Computed values

Q: What does N12-SX give for tetragonal RuPt3 (P4/mmm, No. 123)?
A: The theoretical band gap is 0.00 eV.

Task: estimate the HSE result for tetragonal Sr5OSe4 (I4/mmm, No. 139) (pressurized to 1 GPa).
Answer: theoretical band gap 2.73 eV

Q: What does N12 give for monoclinic Zn2SnTe2Se2 (P2, No. 3) (pressurized to 2 GPa)?
A: The theoretical band gap is 0.00 eV.

Q: What does HSE give for monoclinic LaLuNb2O8 (Cm, No. 8) (biaxially strained by +2% in the (001) plane, cell otherwise fixed)?
A: The theoretical band gap is 4.22 eV.

Task: estimate the OFR2 result for tetragonal ZrTiGe (I4/mmm, No. 139).
Answer: theoretical band gap 0.00 eV

Task: estimate the HISS+SOC result for monoclinic BeZnI2Br2 (C2, No. 5).
Answer: theoretical band gap 5.00 eV

Task: estimate the HSE result for LiGaSe2 (I-42d).
Answer: theoretical band gap 3.18 eV
When it is measured, the band gap is 3.4 eV (powder, optical band gap).

Task: estimate the DD-RSH-CAM result for orthorhombic strontium dioxide (Cmcm, No. 63) (+2% (001) biaxial strain).
Answer: theoretical band gap 7.15 eV

Task: estimate the HSE result for BaCdF4 (Cmcm) (on the lattice of BaMgF4).
Answer: theoretical band gap 5.86 eV

Task: estimate the HSE result for Ge2N2O (Cmc21).
Answer: theoretical band gap 4.48 eV

Q: What does r²SCAN give for cubic Tl3OI (Pm-3m, No. 221)?
A: The theoretical band gap is 0.00 eV.

Task: estimate the revPBE0 result for Al4Se3S3 (Cm) (-1% uniaxial strain along [001]).
Answer: theoretical band gap 3.08 eV